Relaxed structures from a DFT study of Ce on Si's site in ZrSiO4 (I41/amd)

They can include metastable forms and reference structures, such as a clean host or a free molecule. Learned potentials proposed many of the starting structures, and made any amorphous part.

A periodic cell (CeO64Si15Zr16), relaxed in r2SCAN with forces of up to 0.12 eV/Å left:
96
Lattice="6.6226 -6.6226 5.988 6.6226 6.6226 5.988 -6.6226 -6.6226 5.988" pbc="T T T"
O -1.213 -1.619 2.656
O 1.23 -1.601 2.709
Si -0.014 -1.65 3.747
O 1.422 1.194 3.718
Zr 3.44 1.594 3.891
O 3.314 -2.907 4.188
O 3.415 -0.482 4.161
O -0.015 -2.904 4.789
O -0.112 -0.508 4.901
Zr -0.003 -4.972 5.239
Si 3.294 -1.675 5.239
O 4.46 -5.079 5.575
O 2.065 -4.982 5.689
O -4.591 -4.902 5.738
O -2.112 -4.944 5.684
O 4.593 1.638 5.728
O 2.138 1.707 5.82
O 2.062 -1.657 6.289
O 4.485 -1.554 6.318
Zr 6.561 -1.533 6.592
Si 3.32 -4.983 6.731
Zr -0.023 -1.698 6.728
Zr 6.62 5.069 6.713
Si -3.319 -4.996 6.751
O 6.16 -3.55 6.766
Si 3.376 1.668 6.819
O 6.625 -6.16 6.97
O -0.002 -6.192 7.143
O -0.001 -3.768 7.144
O 6.648 0.476 7.17
O 6.64 2.918 7.179
O -3.3 -6.218 7.803
O 3.352 -6.182 7.82
O 3.368 -3.738 7.769
O -3.49 -3.813 7.879
O 3.346 0.441 7.875
O 3.406 2.892 7.872
Zr -3.314 -8.296 8.232
Zr 3.333 -8.259 8.233
Si 0.049 -4.98 8.225
Ce 7.14 -4.466 8.227
Zr 3.295 -1.66 8.236
Si 6.613 1.7 8.24
O -1.212 -8.24 8.59
O 1.239 -8.191 8.598
O 7.778 -1.847 8.587
O -1.248 -1.722 8.645
O 1.206 -1.7 8.626
O 5.371 -1.636 8.665
O 1.267 -4.952 9.286
O -1.174 -4.95 9.297
O 5.399 1.648 9.322
O 7.824 1.657 9.323
O 5.437 -4.959 9.492
Si 0.012 -8.218 9.647
Zr 3.421 -4.971 9.75
Si -0.01 -1.684 9.694
Si 6.595 -1.668 9.715
Zr 9.893 1.631 9.736
Zr 3.305 1.666 9.757
O 3.299 -2.873 10.142
O 9.862 -0.487 10.118
O 3.294 -9.494 10.155
O 3.321 -7.059 10.179
O 9.93 -2.913 10.166
O 3.27 -0.422 10.189
O 0.041 -9.458 10.646
O -0.012 -7.003 10.741
O 6.685 -2.933 10.737
O -0.014 -0.436 10.703
O 0.005 -2.868 10.798
O 6.654 -0.457 10.78
Zr -0.085 -11.598 11.131
Si 3.287 -8.288 11.232
Zr 0.069 -4.904 11.227
Si 3.302 -1.666 11.227
Si 9.926 -1.681 11.222
Zr 6.618 -5.049 11.32
O 2.104 -4.96 11.654
O 4.534 -4.988 11.749
O 2.054 -8.288 12.287
O 4.481 -8.348 12.337
O 2.096 -1.674 12.312
O 4.545 -1.692 12.265
O 8.721 -1.677 12.3
O 11.155 -1.648 12.274
Zr 6.635 -1.664 12.696
Si 3.287 -4.979 12.758
O 6.622 -6.221 13.193
O 6.625 -3.746 13.159
O 3.242 -6.217 13.808
O 3.274 -3.763 13.827
Zr 3.299 -8.293 14.222
Si 6.625 -4.968 14.221
O 5.37 -4.98 15.246
O 7.845 -4.963 15.285

A periodic cell (CeO64Si15Zr16, charge +2), relaxed in r2SCAN with forces of up to 0.45 eV/Å left:
96
Lattice="6.6226 -6.6226 5.988 6.6226 6.6226 5.988 -6.6226 -6.6226 5.988" pbc="T T T"
O -1.218 -1.606 2.681
O 1.219 -1.594 2.68
Si 0.001 -1.635 3.749
Zr 3.343 1.621 3.816
O 3.354 -2.886 4.195
O 3.344 -0.451 4.189
O 0.006 -2.876 4.809
O -0.006 -0.473 4.87
Zr 0.005 -4.959 5.281
Si 3.351 -1.664 5.261
O -4.548 -5.053 5.631
O 4.558 -5.031 5.638
O -2.1 -4.956 5.706
O 2.107 -4.964 5.703
O 4.571 1.649 5.702
O 2.122 1.634 5.76
O 2.131 -1.693 6.335
O 4.581 -1.582 6.328
Si -3.349 -5.006 6.74
Si 3.353 -5.003 6.742
Zr 0.005 -1.707 6.704
Zr 6.622 5.044 6.743
Zr 6.621 -1.261 6.839
Si 3.356 1.646 6.791
O 6.625 -6.089 6.981
O 0.007 -6.227 7.177
O 0.006 -3.785 7.154
O 6.621 0.636 7.236
O 6.63 3.005 7.198
O -3.298 -6.202 7.832
O 3.309 -6.203 7.831
O -3.539 -3.774 7.8
O 3.514 -3.771 7.803
O 3.396 0.419 7.854
O 3.361 2.87 7.856
Ce 6.651 -4.349 8.143
Zr -3.331 -8.283 8.249
Si 0.007 -4.999 8.233
Zr 3.292 -1.67 8.243
Zr 3.329 -8.283 8.251
Si 6.625 1.856 8.315
O -1.225 -1.754 8.625
O 5.446 -1.766 8.645
O 7.802 -1.764 8.641
O 1.228 -1.747 8.627
O -1.22 -8.268 8.66
O 1.224 -8.292 8.69
O -1.209 -4.971 9.306
O 1.22 -4.972 9.308
O 5.409 1.734 9.365
O 7.841 1.729 9.363
O 5.351 -5.051 9.504
O 7.91 -5.087 9.517
Si -0.009 -8.205 9.703
Si 0.001 -1.781 9.667
Zr 3.294 -4.998 9.795
Si 6.625 -1.66 9.781
Zr 3.332 1.649 9.758
Zr 9.918 1.648 9.758
O 3.251 -9.508 10.195
O 3.303 -7.072 10.173
O 3.297 -2.896 10.162
O 9.949 -2.897 10.163
O 3.35 -0.465 10.152
O 9.897 -0.466 10.155
O -0.24 -9.668 10.581
O -0.001 -0.563 10.72
O 0.013 -7.08 10.843
O 0.004 -2.921 10.799
O 6.634 -2.934 10.764
O 6.624 -0.437 10.803
Zr -0.004 -11.846 11.014
Zr 0.007 -4.888 11.219
Si 3.318 -1.676 11.237
Si 9.929 -1.678 11.24
Si 3.279 -8.279 11.253
Zr 6.628 -5.047 11.308
O 2.062 -4.973 11.686
O 4.511 -4.999 11.744
O 0.055 -9.892 12.022
O 4.499 -8.321 12.325
O 2.052 -8.178 12.318
O 4.542 -1.695 12.306
O 8.707 -1.694 12.314
O 2.089 -1.644 12.3
O 11.16 -1.646 12.299
Zr 6.626 -1.683 12.734
Si 3.275 -4.98 12.775
O 6.641 -6.254 13.145
O 6.616 -3.77 13.159
O 3.225 -6.205 13.841
O 3.274 -3.755 13.839
Zr 3.334 -8.29 14.232
Si 6.623 -5.019 14.177
O 5.382 -5.102 15.214
O 7.853 -5.041 15.234

A periodic cell (CeO64Si15Zr16, charge -2), relaxed in r2SCAN with forces of up to 0.17 eV/Å left:
96
Lattice="6.6226 -6.6226 5.988 6.6226 6.6226 5.988 -6.6226 -6.6226 5.988" pbc="T T T"
O -1.209 -1.613 2.665
O 1.246 -1.617 2.721
Si -0.006 -1.645 3.745
O 1.41 1.21 3.69
Zr 3.376 1.586 3.892
O 3.41 -0.501 4.149
O 3.33 -2.925 4.22
O -0.017 -2.899 4.787
O -0.121 -0.508 4.897
Zr -0.012 -4.956 5.245
Si 3.283 -1.673 5.248
O 4.396 -5.231 5.544
O -2.106 -4.95 5.679
O 2.033 -4.984 5.703
O -4.569 -4.911 5.743
O 4.575 1.643 5.728
O 2.132 1.693 5.837
O 2.031 -1.656 6.276
O 4.43 -1.481 6.35
O 5.886 -3.586 6.604
Zr 6.543 -1.621 6.636
Si 3.306 -5.006 6.723
Zr -0.031 -1.686 6.74
Zr 6.632 5.114 6.712
Si -3.303 -5.016 6.758
Si 3.375 1.664 6.827
O 6.645 -6.165 6.992
O -0.023 -6.191 7.155
O -0.016 -3.766 7.156
O 6.616 0.491 7.164
O 6.639 2.935 7.187
O 3.338 -3.746 7.747
O -3.259 -6.253 7.787
O 3.34 -6.188 7.832
O -3.424 -3.83 7.875
O 3.346 0.448 7.895
O 3.396 2.897 7.871
Ce 7.181 -4.255 8.128
Zr -3.298 -8.302 8.247
Zr 3.344 -8.257 8.235
Si 0.032 -4.98 8.242
Zr 3.298 -1.669 8.226
Si 6.603 1.704 8.231
O -1.188 -8.28 8.61
O 1.257 -8.161 8.572
O -1.23 -1.728 8.646
O 1.217 -1.695 8.632
O 7.813 -1.701 8.633
O 5.382 -1.69 8.685
O -1.187 -4.962 9.312
O 1.265 -4.955 9.284
O 5.392 1.663 9.323
O 7.813 1.654 9.322
O 5.428 -4.913 9.477
Si 0.056 -8.229 9.657
Zr 3.448 -4.971 9.747
Si -0.001 -1.7 9.702
Si 6.611 -1.626 9.73
Zr 9.892 1.611 9.731
Zr 3.285 1.664 9.765
O 3.29 -2.877 10.144
O 9.864 -0.495 10.111
O 3.301 -9.492 10.157
O 3.324 -7.066 10.19
O 9.942 -2.912 10.18
O 3.296 -0.429 10.197
O 0.198 -9.484 10.607
O 0.007 -7.015 10.734
O 6.724 -2.899 10.737
O -0.027 -0.456 10.707
O 0.02 -2.89 10.795
O 6.616 -0.431 10.804
Zr -0.115 -11.583 11.18
Si 3.288 -8.294 11.246
Zr 0.054 -4.938 11.24
Si 3.311 -1.675 11.23
Si 9.937 -1.677 11.221
Zr 6.638 -5.046 11.251
O 2.107 -4.969 11.659
O 4.542 -4.975 11.748
O 4.498 -8.353 12.327
O 2.082 -8.307 12.321
O 2.11 -1.672 12.315
O 4.555 -1.717 12.268
O 8.727 -1.659 12.292
O 11.155 -1.65 12.284
Zr 6.643 -1.666 12.708
Si 3.294 -4.978 12.756
O 6.648 -3.742 13.149
O 6.605 -6.213 13.182
O 3.274 -6.207 13.811
O 3.264 -3.758 13.822
Zr 3.297 -8.304 14.225
Si 6.622 -4.964 14.216
O 5.36 -4.941 15.232
O 7.852 -4.993 15.267

A periodic cell (CeO64Si15Zr16, charge -2, atomic moments summing to 1.6 μB), relaxed in r2SCAN with forces of up to 0.32 eV/Å left:
96
Lattice="6.6226 -6.6226 5.988 6.6226 6.6226 5.988 -6.6226 -6.6226 5.988" pbc="T T T"
O -1.205 -1.608 2.66
O 1.246 -1.616 2.722
Si -0.005 -1.644 3.746
O 1.422 1.188 3.705
Zr 3.379 1.568 3.892
O 3.332 -2.938 4.218
O 3.422 -0.516 4.151
O -0.017 -2.903 4.784
O -0.119 -0.512 4.901
Zr -0.014 -4.958 5.245
Si 3.29 -1.688 5.249
O 4.403 -5.218 5.544
O -2.112 -4.952 5.681
O 2.037 -4.99 5.698
O -4.574 -4.89 5.735
O 4.579 1.634 5.729
O 2.13 1.693 5.845
O 2.038 -1.665 6.276
O 4.443 -1.5 6.348
O 5.914 -3.592 6.62
Zr 6.558 -1.61 6.607
Si 3.307 -5.004 6.721
Zr -0.034 -1.688 6.744
Zr 6.631 5.13 6.714
Si -3.314 -5.019 6.758
Si 3.377 1.662 6.828
O 6.663 -6.147 6.982
O -0.019 -6.191 7.155
O -0.011 -3.768 7.155
O 6.622 0.49 7.157
O 6.642 2.935 7.187
O 3.338 -3.748 7.748
O -3.265 -6.259 7.783
O 3.346 -6.188 7.826
O -3.416 -3.841 7.884
O 3.343 0.446 7.895
O 3.403 2.896 7.87
Zr -3.302 -8.308 8.244
Zr 3.346 -8.257 8.228
Si 0.037 -4.98 8.242
Ce 7.194 -4.213 8.188
Zr 3.293 -1.666 8.227
Si 6.606 1.702 8.229
O -1.19 -8.276 8.606
O 1.259 -8.159 8.575
O -1.233 -1.724 8.642
O 1.213 -1.693 8.633
O 7.779 -1.669 8.63
O 5.356 -1.681 8.69
O -1.182 -4.967 9.312
O 1.268 -4.953 9.285
O 5.393 1.659 9.32
O 7.812 1.651 9.325
O 5.431 -4.918 9.493
Si 0.053 -8.224 9.651
Zr 3.454 -4.968 9.748
Si -0.01 -1.694 9.699
Si 6.586 -1.626 9.731
Zr 9.888 1.597 9.725
Zr 3.289 1.665 9.765
O 3.307 -9.488 10.148
O 3.288 -2.874 10.142
O 9.858 -0.504 10.116
O 3.339 -7.06 10.175
O 9.919 -2.933 10.182
O 3.287 -0.425 10.203
O 0.182 -9.48 10.607
O 0.006 -7.013 10.732
O 6.715 -2.894 10.747
O -0.026 -0.447 10.704
O 0.013 -2.881 10.795
O 6.597 -0.432 10.811
Zr -0.12 -11.585 11.171
Si 3.305 -8.285 11.232
Zr 0.058 -4.926 11.238
Si 3.306 -1.675 11.231
Si 9.93 -1.69 11.218
Zr 6.643 -5.053 11.263
O 2.109 -4.965 11.655
O 4.544 -4.975 11.753
O 4.509 -8.355 12.316
O 2.093 -8.278 12.294
O 2.104 -1.676 12.315
O 4.55 -1.72 12.269
O 8.724 -1.665 12.294
O 11.154 -1.656 12.277
Zr 6.64 -1.666 12.706
Si 3.292 -4.977 12.757
O 6.612 -6.214 13.185
O 6.647 -3.742 13.157
O 3.266 -6.2 13.813
O 3.265 -3.758 13.825
Zr 3.275 -8.318 14.217
Si 6.627 -4.966 14.219
O 5.367 -4.951 15.24
O 7.853 -4.989 15.275

A periodic cell (CeO64Si15Zr16, charge -4), relaxed in r2SCAN with forces of up to 0.13 eV/Å left:
96
Lattice="6.6226 -6.6226 5.988 6.6226 6.6226 5.988 -6.6226 -6.6226 5.988" pbc="T T T"
O -1.215 -1.616 2.657
O 1.229 -1.631 2.739
Si -0.028 -1.652 3.755
O 1.362 1.032 3.753
Zr 3.343 1.56 3.814
O 3.436 -0.546 4.137
O 3.317 -2.961 4.223
O -0.025 -2.922 4.777
O -0.225 -0.545 4.919
Zr 0.004 -4.965 5.241
Si 3.27 -1.7 5.238
O 4.424 -5.196 5.559
O -2.086 -4.995 5.648
O 2.046 -4.994 5.701
O 4.574 1.665 5.726
O -4.538 -4.868 5.756
O 2.109 1.759 5.841
O 2.01 -1.654 6.254
O 4.42 -1.532 6.342
Si 3.317 -4.999 6.722
O 5.996 -3.606 6.72
Zr 6.53 -1.626 6.666
Zr 6.63 5.136 6.727
Si -3.26 -5.018 6.751
Zr -0.064 -1.685 6.755
Si 3.365 1.687 6.803
O 6.717 -6.156 7.026
O 6.602 0.508 7.142
O 0.002 -6.196 7.156
O -0.013 -3.776 7.153
O 6.645 2.949 7.195
O 3.338 -3.741 7.739
O -3.26 -6.268 7.767
O 3.353 -6.185 7.821
O -3.243 -3.827 7.847
O 3.327 0.465 7.871
O 3.404 2.903 7.873
Zr 3.335 -8.256 8.231
Si 0.053 -4.986 8.244
Ce 7.414 -4.178 8.23
Zr 3.279 -1.659 8.217
Si 6.607 1.707 8.221
Zr -3.312 -8.312 8.252
O -1.188 -8.264 8.595
O 1.25 -8.187 8.594
O 1.209 -1.69 8.643
O 7.766 -1.589 8.62
O -1.228 -1.712 8.652
O 5.324 -1.609 8.699
O -1.146 -4.992 9.324
O 1.294 -4.949 9.271
O 7.814 1.641 9.314
O 5.396 1.657 9.309
O 5.435 -4.875 9.441
Si 0.034 -8.228 9.663
Zr 3.481 -4.962 9.737
Si -0.012 -1.687 9.708
Si 6.573 -1.607 9.715
Zr 9.908 1.588 9.715
Zr 3.287 1.665 9.749
O 3.283 -2.871 10.139
O 9.864 -0.489 10.136
O 3.308 -9.489 10.15
O 3.32 -7.062 10.177
O 9.901 -2.916 10.175
O 3.254 -0.42 10.205
O 0.108 -9.486 10.622
O 0.011 -7.02 10.741
O 6.724 -2.884 10.71
O -0.02 -0.445 10.726
O 0.015 -2.879 10.797
O 6.595 -0.432 10.818
Zr -0.094 -11.573 11.244
Si 3.281 -8.288 11.237
Zr 6.645 -5.061 11.208
Zr 0.037 -4.933 11.228
Si 3.296 -1.674 11.227
Si 9.927 -1.688 11.217
O 2.092 -4.955 11.655
O 4.525 -4.988 11.729
O 4.482 -8.351 12.317
O 2.053 -8.315 12.28
O 2.1 -1.686 12.315
O 4.549 -1.719 12.25
O 8.725 -1.661 12.303
O 11.153 -1.651 12.278
Si 3.283 -4.982 12.745
Zr 6.636 -1.681 12.705
O 6.63 -6.219 13.194
O 6.629 -3.738 13.163
O 3.256 -6.197 13.802
O 3.278 -3.761 13.813
Zr 3.252 -8.34 14.221
Si 6.626 -4.967 14.221
O 5.372 -4.963 15.244
O 7.853 -4.968 15.28

A periodic cell (CeO64Si15Zr16, charge -4, atomic moments summing to 1.7 μB), relaxed in r2SCAN:
96
Lattice="6.6226 -6.6226 5.988 6.6226 6.6226 5.988 -6.6226 -6.6226 5.988" pbc="T T T"
O -1.211 -1.612 2.655
O 1.222 -1.639 2.736
O 1.324 1.033 3.747
Si -0.028 -1.654 3.755
Zr 3.335 1.572 3.824
O 3.415 -0.539 4.142
O 3.315 -2.962 4.225
O -0.029 -2.921 4.782
O -0.22 -0.549 4.923
Zr 0.001 -4.968 5.239
Si 3.27 -1.7 5.239
O 4.42 -5.189 5.555
O -2.083 -5.004 5.637
O 2.048 -4.998 5.696
O -4.531 -4.86 5.713
O 4.569 1.666 5.723
O 2.104 1.753 5.834
O 2.008 -1.655 6.253
O 4.429 -1.555 6.337
Si -3.267 -5.02 6.732
Si 3.315 -4.997 6.723
O 6.003 -3.645 6.73
Zr 6.542 -1.634 6.654
Zr 6.636 5.142 6.733
Zr -0.059 -1.69 6.758
Si 3.36 1.685 6.801
O 6.744 -6.147 7.002
O -0.011 -3.777 7.15
O 6.608 0.497 7.141
O 0 -6.194 7.161
O 6.648 2.939 7.189
O 3.33 -3.747 7.742
O -3.287 -6.256 7.76
O 3.357 -6.181 7.823
O -3.235 -3.822 7.816
O 3.325 0.462 7.864
O 3.398 2.899 7.868
Zr -3.315 -8.309 8.247
Zr 3.339 -8.253 8.233
Si 0.047 -4.982 8.248
Ce 7.452 -4.141 8.234
Zr 3.283 -1.662 8.221
Si 6.61 1.7 8.217
O -1.191 -8.266 8.601
O 1.246 -8.193 8.598
O -1.233 -1.722 8.648
O 1.199 -1.694 8.639
O 7.77 -1.582 8.65
O 5.336 -1.634 8.705
O -1.156 -4.985 9.324
O 1.285 -4.945 9.277
O 7.814 1.642 9.317
O 5.399 1.654 9.303
O 5.444 -4.849 9.464
Si 0.032 -8.232 9.665
Zr 3.488 -4.956 9.732
Si -0.017 -1.692 9.707
Si 6.572 -1.614 9.734
Zr 9.902 1.594 9.707
Zr 3.292 1.666 9.736
O 3.282 -2.871 10.145
O 9.87 -0.475 10.136
O 3.32 -9.487 10.152
O 3.331 -7.055 10.178
O 9.914 -2.901 10.179
O 3.258 -0.416 10.205
O 0.1 -9.489 10.631
O 0.012 -7.024 10.743
O -0.03 -0.443 10.716
O 0.01 -2.878 10.801
O 6.731 -2.877 10.753
O 6.587 -0.43 10.829
Zr -0.105 -11.584 11.231
Si 3.295 -8.282 11.234
Zr 6.632 -5.074 11.222
Zr 0.038 -4.932 11.228
Si 3.299 -1.67 11.227
Si 9.933 -1.674 11.22
O 2.093 -4.959 11.652
O 4.527 -4.998 11.739
O 4.554 -1.713 12.249
O 2.069 -8.302 12.275
O 4.494 -8.345 12.318
O 2.099 -1.687 12.309
O 8.727 -1.649 12.301
O 11.16 -1.639 12.277
Si 3.277 -4.987 12.747
Zr 6.636 -1.678 12.718
O 6.621 -6.221 13.191
O 6.623 -3.744 13.163
O 3.246 -6.204 13.805
O 3.274 -3.771 13.816
Zr 3.255 -8.337 14.222
Si 6.623 -4.969 14.221
O 5.371 -4.972 15.249
O 7.847 -4.972 15.279

A periodic cell (CeO64Si15Zr16, charge -3, atomic moments summing to 2.4 μB), relaxed in r2SCAN with forces of up to 0.29 eV/Å left:
96
Lattice="6.6226 -6.6226 5.988 6.6226 6.6226 5.988 -6.6226 -6.6226 5.988" pbc="T T T"
O -1.212 -1.613 2.654
O 1.235 -1.636 2.733
Si -0.023 -1.652 3.753
O 1.337 1.024 3.759
Zr 3.33 1.583 3.84
O 3.426 -0.535 4.134
O 3.32 -2.95 4.219
O -0.019 -2.92 4.777
O -0.22 -0.549 4.923
Zr 0.003 -4.964 5.24
Si 3.279 -1.691 5.239
O 4.42 -5.193 5.556
O -2.083 -4.99 5.65
O 2.048 -4.991 5.7
O -4.537 -4.887 5.708
O 4.569 1.662 5.726
O 2.106 1.767 5.839
O 2.022 -1.651 6.261
O 4.433 -1.542 6.345
Zr 6.553 -1.632 6.637
Si -3.276 -5.024 6.73
Si 3.316 -4.995 6.725
O 5.993 -3.633 6.71
Zr -0.053 -1.694 6.748
Zr 6.634 5.135 6.722
Si 3.361 1.687 6.805
O 6.725 -6.152 6.998
O 6.609 0.49 7.147
O -0.005 -6.197 7.161
O -0.004 -3.776 7.15
O 6.644 2.938 7.187
O 3.333 -3.736 7.744
O -3.291 -6.261 7.763
O 3.353 -6.183 7.825
O -3.305 -3.833 7.825
O 3.32 0.457 7.865
O 3.403 2.905 7.872
Zr 3.342 -8.251 8.232
Si 0.043 -4.983 8.247
Ce 7.387 -4.192 8.244
Zr 3.287 -1.661 8.219
Si 6.609 1.699 8.219
Zr -3.312 -8.306 8.251
O -1.195 -8.277 8.602
O 1.253 -8.185 8.591
O -1.22 -1.717 8.642
O 1.218 -1.692 8.638
O 7.763 -1.633 8.644
O 5.336 -1.649 8.7
O -1.167 -4.978 9.317
O 1.281 -4.949 9.279
O 7.815 1.646 9.316
O 5.395 1.653 9.306
O 5.432 -4.872 9.468
Si 0.037 -8.231 9.661
Zr 3.475 -4.96 9.745
Si -0.006 -1.69 9.703
Si 6.57 -1.618 9.736
Zr 9.899 1.598 9.72
Zr 3.293 1.666 9.748
O 3.314 -9.488 10.15
O 3.286 -2.868 10.141
O 9.865 -0.475 10.132
O 3.333 -7.061 10.174
O 9.926 -2.895 10.172
O 3.274 -0.423 10.192
O 0.128 -9.487 10.625
O 0.007 -7.021 10.737
O -0.022 -0.443 10.711
O 0.017 -2.876 10.799
O 6.712 -2.883 10.753
O 6.592 -0.428 10.82
Zr -0.108 -11.583 11.217
Si 3.297 -8.284 11.236
Zr 6.633 -5.077 11.23
Zr 0.036 -4.932 11.227
Si 3.302 -1.669 11.227
Si 9.933 -1.673 11.219
O 2.093 -4.957 11.655
O 4.527 -4.986 11.744
O 4.496 -8.357 12.321
O 2.076 -8.289 12.284
O 2.104 -1.68 12.313
O 4.547 -1.706 12.263
O 8.727 -1.653 12.302
O 11.155 -1.639 12.282
Zr 6.637 -1.676 12.707
Si 3.279 -4.975 12.751
O 6.623 -6.22 13.191
O 6.624 -3.741 13.163
O 3.257 -6.191 13.812
O 3.272 -3.752 13.818
Zr 3.266 -8.326 14.222
Si 6.625 -4.968 14.221
O 5.372 -4.962 15.249
O 7.853 -4.974 15.276

A periodic cell (CeO64Si15Zr16, charge -1, atomic moments summing to 0.9 μB), relaxed in r2SCAN with forces of up to 0.15 eV/Å left:
96
Lattice="6.6226 -6.6226 5.988 6.6226 6.6226 5.988 -6.6226 -6.6226 5.988" pbc="T T T"
O -1.208 -1.618 2.655
O 1.24 -1.606 2.721
Si -0.014 -1.652 3.748
O 1.442 1.09 3.795
Zr 3.397 1.584 3.916
O 3.467 -0.502 4.147
O 3.321 -2.916 4.201
O -0.009 -2.913 4.783
O -0.161 -0.532 4.916
Zr 0 -4.972 5.239
Si 3.298 -1.672 5.237
O 4.442 -5.113 5.564
O 2.058 -4.979 5.693
O -4.575 -4.89 5.738
O -2.103 -4.948 5.681
O 4.592 1.644 5.736
O 2.143 1.774 5.859
O 2.053 -1.643 6.272
O 4.467 -1.514 6.33
Zr 6.553 -1.574 6.563
Si 3.318 -4.98 6.73
O 6.085 -3.527 6.702
Zr -0.026 -1.698 6.732
Zr 6.624 5.098 6.708
Si -3.305 -4.993 6.753
Si 3.388 1.688 6.836
O 6.622 -6.167 6.954
O -0.008 -6.191 7.143
O -0.006 -3.768 7.147
O 6.64 0.471 7.161
O 6.642 2.919 7.181
O -3.301 -6.221 7.796
O 3.353 -6.178 7.819
O 3.361 -3.728 7.758
O -3.445 -3.807 7.876
O 3.34 0.454 7.882
O 3.434 2.907 7.892
Zr -3.308 -8.292 8.235
Zr 3.343 -8.247 8.232
Si 0.04 -4.98 8.233
Ce 7.203 -4.413 8.236
Zr 3.299 -1.653 8.23
Si 6.613 1.692 8.231
O -1.201 -8.246 8.578
O 1.252 -8.166 8.578
O 7.782 -1.803 8.587
O -1.244 -1.718 8.643
O 1.211 -1.702 8.623
O 5.365 -1.632 8.673
O -1.181 -4.956 9.303
O 1.266 -4.951 9.284
O 5.403 1.641 9.321
O 7.825 1.648 9.318
O 5.427 -4.967 9.508
Si 0.028 -8.204 9.63
Si -0.005 -1.682 9.693
Si 6.596 -1.656 9.71
Zr 9.896 1.629 9.735
Zr 3.448 -4.966 9.755
Zr 3.302 1.671 9.763
O 3.299 -2.867 10.14
O 9.862 -0.484 10.115
O 3.301 -9.489 10.16
O 3.323 -7.059 10.181
O 9.928 -2.903 10.158
O 3.271 -0.418 10.192
O 0.096 -9.452 10.607
O -0.01 -7.001 10.729
O 6.697 -2.923 10.728
O -0.013 -0.43 10.691
O 0.008 -2.866 10.794
O 6.651 -0.452 10.783
Zr -0.096 -11.576 11.154
Si 3.291 -8.284 11.236
Zr 0.064 -4.907 11.226
Si 3.303 -1.664 11.226
Si 9.929 -1.678 11.217
Zr 6.641 -5.066 11.297
O 2.104 -4.957 11.657
O 4.539 -4.985 11.761
O 4.482 -8.353 12.341
O 2.063 -8.285 12.292
O 2.102 -1.673 12.314
O 4.548 -1.691 12.261
O 8.726 -1.67 12.295
O 11.155 -1.648 12.27
Zr 6.641 -1.669 12.689
Si 3.287 -4.975 12.759
O 6.633 -6.221 13.197
O 6.629 -3.739 13.16
O 3.248 -6.212 13.809
O 3.271 -3.758 13.829
Zr 3.301 -8.289 14.221
Si 6.63 -4.963 14.221
O 5.37 -4.967 15.242
O 7.853 -4.958 15.283

A periodic cell (CeO64Si15Zr16, charge +1, atomic moments summing to 1 μB), relaxed in r2SCAN with forces of up to 0.12 eV/Å left:
96
Lattice="6.6226 -6.6226 5.988 6.6226 6.6226 5.988 -6.6226 -6.6226 5.988" pbc="T T T"
O -1.213 -1.621 2.658
O 1.227 -1.591 2.698
Si -0.012 -1.643 3.746
O 1.419 1.219 3.696
Zr 3.494 1.62 3.846
O 3.317 -2.889 4.179
O 3.39 -0.453 4.171
O -0.008 -2.892 4.793
O -0.081 -0.485 4.889
Zr 0.001 -4.968 5.239
Si 3.304 -1.665 5.238
O 4.483 -5.052 5.588
O 2.077 -4.977 5.684
O -4.598 -4.912 5.74
O -2.112 -4.938 5.681
O 4.588 1.644 5.711
O 2.117 1.683 5.783
O 2.08 -1.653 6.297
O 4.515 -1.58 6.307
Zr 6.589 -1.477 6.631
Si -3.32 -4.989 6.746
Si 3.326 -4.982 6.732
Zr -0.012 -1.694 6.723
Zr 6.62 5.045 6.716
O 6.186 -3.551 6.782
Si 3.362 1.658 6.795
O 6.622 -6.153 6.984
O 0.01 -6.193 7.145
O 0.017 -3.765 7.138
O 6.654 0.5 7.174
O 6.641 2.928 7.176
O -3.287 -6.203 7.813
O 3.348 -6.184 7.819
O 3.378 -3.743 7.779
O 3.38 2.884 7.848
O -3.495 -3.805 7.875
O 3.35 0.436 7.855
Zr -3.313 -8.291 8.23
Zr 3.33 -8.263 8.232
Si 0.07 -4.975 8.215
Ce 7.092 -4.501 8.232
Zr 3.301 -1.661 8.236
Si 6.617 1.722 8.25
O -1.216 -8.24 8.61
O 1.231 -8.212 8.617
O 7.787 -1.845 8.591
O -1.24 -1.726 8.641
O 1.213 -1.697 8.626
O 5.388 -1.631 8.652
O 1.275 -4.951 9.289
O -1.152 -4.94 9.29
O 5.399 1.662 9.319
O 7.827 1.671 9.328
O 5.439 -4.97 9.481
Si 0.005 -8.23 9.67
Zr 3.393 -4.972 9.749
Si -0.004 -1.689 9.69
Si 6.603 -1.667 9.719
Zr 9.897 1.641 9.742
Zr 3.313 1.665 9.745
O 3.31 -2.872 10.145
O 9.874 -0.48 10.123
O 3.291 -9.497 10.152
O 3.323 -7.057 10.177
O 9.937 -2.911 10.166
O 3.282 -0.421 10.181
O 0.028 -9.475 10.682
O 6.679 -2.943 10.728
O -0.011 -0.446 10.711
O -0.009 -7.005 10.755
O 0.01 -2.87 10.798
O 6.655 -0.458 10.783
Zr -0.063 -11.631 11.108
Si 3.292 -8.288 11.229
Zr 0.072 -4.898 11.226
Si 3.309 -1.661 11.226
Si 9.927 -1.677 11.225
Zr 6.583 -5.031 11.345
O 2.1 -4.958 11.654
O 4.523 -4.981 11.743
O 2.058 -8.279 12.286
O 4.489 -8.34 12.331
O 2.097 -1.661 12.308
O 4.548 -1.686 12.272
O 8.719 -1.679 12.301
O 11.158 -1.647 12.276
Zr 6.635 -1.656 12.707
Si 3.28 -4.974 12.763
O 6.612 -6.217 13.19
O 6.62 -3.747 13.161
O 3.242 -6.21 13.812
O 3.273 -3.757 13.828
Zr 3.309 -8.283 14.221
Si 6.623 -4.97 14.221
O 5.374 -4.982 15.251
O 7.845 -4.972 15.281
